{"formula": "Na₂Sr₃(O₂)₄", "sg": "P1̄", "xc": "HSE", "calculated least direct gap [eV]": 5.11, "calculated band gap with spin-orbit coupling [eV]": 5.03, "density [g/cm³]": 3.92, "energy above competing phases [meV/atom]": 37}
{"formula": "Bi₃NbO₇", "sg": "C222₁", "xc": "HSE", "calculated least direct gap [eV]": 3.19, "calculated band gap with spin-orbit coupling [eV]": 2.87, "density [g/cm³]": 8.48, "energy above competing phases [meV/atom]": 22}
{"formula": "CsTh2I5", "sg": "P-1", "xc": "HSE", "calculated least direct gap [eV]": 0.67}
{"formula": "Cd23PtSe24", "sg": "P-1", "xc": "HSE", "calculated least direct gap [eV]": 1.12, "density [g/cm³]": 6.56, "energy above competing phases [meV/atom]": 147}
{"formula": "RbTiO(OH)₃", "sg": "R3̄", "xc": "HSE", "calculated least direct gap [eV]": 6.66, "calculated band gap with spin-orbit coupling [eV]": 6.55, "density [g/cm³]": 2.52, "energy above competing phases [meV/atom]": 32}
{"formula": "CaAgSCl", "sg": "Pnma", "xc": "HSE", "calculated least direct gap [eV]": 2.87, "calculated band gap with spin-orbit coupling [eV]": 2.86}
{"formula": "ZnBeS₂", "sg": "Pmc2₁", "xc": "HSE", "calculated least direct gap [eV]": 4.55}
{"formula": "YCuOS", "sg": "P4/nmm", "xc": "HSE", "calculated least direct gap [eV]": 2.69, "calculated band gap with spin-orbit coupling [eV]": 2.68, "density [g/cm³]": 5.46, "energy above competing phases [meV/atom]": 26}
{"formula": "NaCaAlTeO₆", "sg": "R3", "xc": "HSE", "calculated least direct gap [eV]": 4.29, "density [g/cm³]": 4.90, "energy above competing phases [meV/atom]": 59}
{"formula": "RbAl₆Si₂F₂₇", "sg": "P6̄m2", "xc": "HSE", "calculated least direct gap [eV]": 9.35}
{"formula": "SrO₂", "sg": "I4/mmm", "xc": "HSE", "calculated least direct gap [eV]": 4.59, "calculated band gap with spin-orbit coupling [eV]": 4.58, "density [g/cm³]": 4.73, "energy above competing phases [meV/atom]": 27, "experiment": "density 4.78 g/cm³ (tetragonal, 298 K)"}
{"formula": "La2TeO6", "sg": "P212121", "xc": "HSE", "calculated least direct gap [eV]": 5.09, "experiment": "band gap 4.3 eV (powder, diffuse reflectance)"}
{"formula": "VF5", "sg": "Pnma", "xc": "HSE", "calculated least direct gap [eV]": 4.82}
{"formula": "AlGeTaO₆", "sg": "Pbcn", "xc": "HSE", "calculated least direct gap [eV]": 4.74, "calculated band gap with spin-orbit coupling [eV]": 4.71}
{"formula": "Ca2ZnN2", "sg": "I4/mmm", "xc": "HSE", "calculated least direct gap [eV]": 1.97, "experiment": "smallest direct gap 1.9 eV (crystalline Ca2ZnN2, powder)"}
{"formula": "Cu₂FeGaO₄", "sg": "P2/m", "xc": "HSE", "calculated least direct gap [eV]": 2.04, "experiment": "CuGa0.5Fe0.5O2 (alloy, delafossite, R-3m): optical gap 3.4 eV (film, direct)"}
{"formula": "Ho₃Sb₅O₁₂", "sg": "I4̄3m", "xc": "HSE", "remark": "4f levels left out", "calculated least direct gap [eV]": 4.25}
{"formula": "GdTiNbO₆", "sg": "P2₁/c", "xc": "HSE", "calculated least direct gap [eV]": 5.15, "density [g/cm³]": 5.56, "energy above competing phases [meV/atom]": 11}
{"formula": "Pb2Te3", "sg": "C2/c", "xc": "HSE", "calculated least direct gap [eV]": 0.83}
{"formula": "BS", "sg": "C2/m", "xc": "HSE", "calculated least direct gap [eV]": 3.41}
{"formula": "Ca₅Mg₄N₆", "sg": "C2/m", "xc": "HSE", "calculated least direct gap [eV]": 3.07}
{"formula": "K₂S", "sg": "Pnma", "xc": "HSE", "calculated least direct gap [eV]": 3.44}
{"formula": "WMoS₄", "sg": "Pmma", "xc": "HSE", "calculated least direct gap [eV]": 2.00, "calculated band gap with spin-orbit coupling [eV]": 1.40, "experiment": "Mo0.5W0.5S2 (alloy, P63/mmc): smallest direct gap 1.86 eV (300 K, A exciton transition energy, exciton binding not added); WMoS4 (alloy, P63/mmc): band gap 1.4 eV (photoluminescence at ambient conditions)"}
{"formula": "Na₃PtO₄", "sg": "P2/c", "xc": "r2SCANh", "calculated least direct gap [eV]": 0.99, "density [g/cm³]": 5.91, "energy above competing phases [meV/atom]": 30}
{"formula": "La6Sc4GaAl4BO24", "sg": "I-4c2", "xc": "HSE", "calculated least direct gap [eV]": 4.74, "calculated band gap with spin-orbit coupling [eV]": 4.72, "density [g/cm³]": 5.22, "energy above competing phases [meV/atom]": 51}
{"formula": "CaLa₅Si₁₂ON₂₁", "sg": "Cm", "xc": "HSE", "calculated least direct gap [eV]": 4.41, "density [g/cm³]": 4.61, "energy above competing phases [meV/atom]": 22}
{"formula": "InOCl", "sg": "Pmmn", "xc": "HSE", "calculated least direct gap [eV]": 4.29, "calculated band gap with spin-orbit coupling [eV]": 4.00}
{"formula": "Sr₁₀V₆O₂₅", "sg": "P6̄", "xc": "HSE", "calculated least direct gap [eV]": 3.55, "calculated band gap with spin-orbit coupling [eV]": 3.55}
{"formula": "BiCuS", "sg": "P1", "xc": "HSE", "calculated least direct gap [eV]": 0.20, "calculated band gap with spin-orbit coupling [eV]": 0.00}
{"formula": "BaTb₂O₄", "sg": "C2/m", "xc": "HSE", "remark": "4f levels left out", "calculated least direct gap [eV]": 4.61}
{"formula": "Cs₃LiSi₄", "sg": "Pnma", "xc": "HSE", "calculated least direct gap [eV]": 1.89, "calculated band gap with spin-orbit coupling [eV]": 1.87}
{"formula": "BSe", "sg": "R3̄m", "xc": "HSE", "calculated least direct gap [eV]": 3.92, "calculated band gap with spin-orbit coupling [eV]": 2.57}